First-principles data

[DFT-LDA] carrollite (copper cobalt sulfide), silicon-on-cobalt substitution (Si(Co)), dopant: Si, 12.5%: density of states within about 0.4 eV of the Fermi level = 0.487 states/eV per atom
[HSE06@PBE] SnSSe [C2/m], 2D sheet, 1L: calculated band gap = 1.61 eV [measured: SnSSe (alloy, P-3m1): band gap = 1.59 eV (nanostructure, diffuse reflectance)]
[r2SCAN+rVV10] B2 NiBe, (110) surface plane, thickness t = 5.5 Å: work function = 5.16 eV
[DFT (PBEsol)] calcium bromide chloride (CaBrCl) [P2/m] (remark: doubtful: the cells may differ in a second way, such as a distortion that only some of them made, so their differences needn't come from the stated change): static permittivity = 7.4
[r2SCAN meta-GGA] wurtzite copper(I) chloride [P6₃mc], (101̄0) surface plane, thickness t = 13.2 Å (remark: doubtful: the cells may differ in a second way, such as a distortion that only some of them made, so their differences needn't come from the stated change): ionization potential = 5.47 eV
[PET-OMat-S (machine-learned potential)] Al₆CuPt₂NiCo₂ [Pmm2]: bulk modulus = 161 GPa
[PET-OMat-S (machine-learned potential)] AgNa₄Cl₅ [Immm], (100) surface plane, thickness t = 4.0 Å: surface energy = 0.19 J/m²
[DFT (PBEsol)] TiWC₂ [P6̄m2], (112̄0) surface plane, thickness t = 7.2 Å: mean distance to the nearest neighbour = 2.012 Å, distance between the film's outermost nuclei = 5.907 Å, shortest distance between two atoms = 1.943 Å
[DFT-LDA] tetragonal chromium monoboride [I4₁/amd], (110) surface plane, thickness t = 5.1 Å: work function = 5.25 eV [measured: CrB (Cmcm): work function = 3.03 eV (298 K)]
[r2SCAN meta-GGA] BAl₃P₂As₂ [P3m1], neutral phosphorus vacancy defect (Vac(P)) (next to 4 Al), calculated in a cell of 32 atoms (remark: doubtful: the moment doesn't fit the electron count, so bands are partly filled on this k-mesh): net spin moment of the cell = 0.890 μB, largest spin moment on one atom = 0.059 μB
[r2SCAN meta-GGA] AlCuCo [F4̄3m]: density of states within about 0.4 eV of the Fermi level = 1.027 states/eV per atom, spin polarisation near the Fermi level = -61.15 %
[PBE+D3(BJ)] hcp Zn [P63/mmc], (0001) surface, 7.4 Å film: work function = 4.24 eV [measured: work function = 4.26 eV ((0001) face, photoelectric)]
[r2SCAN meta-GGA] GaBP₂ [R3m]: volume = 15.8 Å³ per atom
[DFT (PBE)] AlGaInP₃ [P3m1], (112̄0) surface plane, thickness t = 8.0 Å: mean distance to the nearest neighbour = 2.387 Å, distance between the film's outermost nuclei = 6.835 Å, shortest distance between two atoms = 2.336 Å
[DFT (PBEsol)] tetragonal gadolinium dicarbide (remark: not the ground state): volume = 14.0 Å³ per atom
[DFT (PBEsol)] MnSb [P63/mmc], (10-10) surface, 6.9 Å film: mean distance to the nearest neighbour = 2.657 Å, distance between the film's outermost nuclei = 5.859 Å, shortest distance between two atoms = 2.634 Å
[DFT-LDA] W2Te3S [Cm], sheet, 1 layer (remark: doubtful: it includes the strain energy of another functional's geometry): energy of formation = -0.27 eV per atom
[DFT (PBEsol)] Ni₅Ba₂Ge₄ [C2/m], (100) surface plane, thickness t = 10.8 Å: mean distance to the nearest neighbour = 2.481 Å, distance between the film's outermost nuclei = 9.135 Å, shortest distance between two atoms = 2.267 Å
[DFT (PBE)] MoTe2 [Pa-3], (001) surface, 10.1 Å film (remark: doubtful: the cells may differ in a second way, such as a distortion that only some of them made, so their differences needn't come from the stated change): work function = 4.60 eV [measured: MoTe2 (2H, P63/mmc): work function = 4.8 eV ((001) face, 300 K, photoelectron spectroscopy)]
[DFT (PBEsol)] Cd₃Nb, slab model of the (111) surface, roughly 12 Å in thickness, outermost Cd sites occupied by Ag: work function = 4.32 eV
[DFT (PBEsol)] ZnBa₃P₂S [P4/mmm], (110) surface plane, thickness t = 6.6 Å (remark: doubtful: it includes the strain energy of another functional's geometry): surface energy = 0.42 J/m²
[HSE03] Cd₃MgSSeTe₂ [Pmm2]: calculated band gap = 1.50 eV
[DFT-LDA] Al2PAs [R-3m], (11-20) surface, 16.4 Å film (remark: doubtful: it includes the strain energy of another functional's geometry): surface energy = 1.02 J/m²
[revPBE] PbTa₃ [Pm3̄n]: calculated band gap = 0.00 eV [measured: band gap = 0 eV (a metal, no gap)]